Cd2(OH)F3·H2O (P1); r2SCAN+rVV10; V/N 11 Å^3/atom
Ba2CuUO6 (I4/m, No. 87); DFT (r2SCAN); V/N 15 Å^3/atom
MgRuSi (P4/nmm, No. 129); DFT (r2SCAN); V/N 17 Å^3/atom
Mg2CuZn3 (P4332); DFT (r2SCAN); V/N 15 Å^3/atom
La3Cu3As4 (I-43d); r2SCAN+rVV10; V/N 21 Å^3/atom
MoIn32Sn15Te16 (P-4, No. 81); r2SCAN+rVV10; V/N 36 Å^3/atom
KCuHfS3 (Cmcm, No. 63); DFT (r2SCAN); V/N 21 Å^3/atom
Ti2InN (P-3m1, No. 164); DFT (r2SCAN); V/N 14 Å^3/atom
wolframite-type MgWO4 (P2/c, No. 13); r2SCANh; V/N 11 Å^3/atom; vs lab value: volume = 10.98 Å³/atom (diffraction)
Co3SbAs2 (Pnma, No. 62); r2SCAN+rVV10; V/N 14 Å^3/atom
CoBe12 (I4/mmm, No. 139); DFT (r2SCAN); V/N 8 Å^3/atom
ilmenite-type MnGeO3 (R-3); hybrid DFT (HSE06); V/N 10 Å^3/atom; vs lab value: MnGeO3 (Pbca): volume = 12.20 Å³/atom (diffraction)
MgSc2Te4 (P-3m1); r2SCAN+rVV10; V/N 29 Å^3/atom
ZrGe7O16 (C2, No. 5); DFT (PBEsol); V/N 16 Å^3/atom
Sc4ON3 (P4/mmm, No. 123); DFT (r2SCAN); V/N 11 Å^3/atom
Y3GaN2 (P6_3/mmc, No. 194); DFT (r2SCAN); V/N 18 Å^3/atom